Simulation summary

crystal	space group	case	measured	functional	remark	volume [Å³/atom]
ordered Mg₀.₂₅Hg₀.₇₅S₀.₅Te₀.₅	Pm	-	-	PET-OMAD-S (machine-learned potential)	-	29.1
Al2Cu2S2TeSe	Cm	-	-	r²SCAN	-	19.6
4H-Ge	-	-	Ge (Fd-3m): volume = 22.64 Å³/atom (298 K, diffraction)	HSE12s	-	22.9
GeAs2Te4	R-3m	-1.2% uniaxial strain along [1-100]	-	rVV10	-	29.1
CdMnS₂	Pmm2	-	-	HSE	not the ground state	24.1
Hf₂MoN	Immm	-	-	r²SCAN	-	16.1
NaCu₄P₃	R3̄m	-	-	r²SCAN+D3(BJ)-ATM	-	15.6
TiAu₂	I4/mmm	-	volume = 16.74 Å³/atom (diffraction)	HSE	-	17.0